Calculated properties

[PBE] 8H-SiC (space group P63mc), -0.8% uniaxial strain along [1-100]: calculated energy band gap = 1.67 eV; vs experiment: unstrained SiC (8-layer polytype, P63mc): band gap = 2.8 eV (optical)